Simulation summary

## PbO (R3m)
HSE06+D3 results
volume: 18.1 Å³/atom
measured: PbO (P4/nmm): volume = 19.84 Å³/atom (diffraction)

## Fe$_{2}$SiO$_{4}$F$_{2}$ (C2)
GGA-PBE results
volume: 17.9 Å³/atom

## HoOsBeB (P212121)
GGA-PBE results
volume: 13.2 Å³/atom

## SrPtSn (Pnma)
r²SCAN results
volume: 24.4 Å³/atom
measured: volume = 23.97 Å³/atom (diffraction)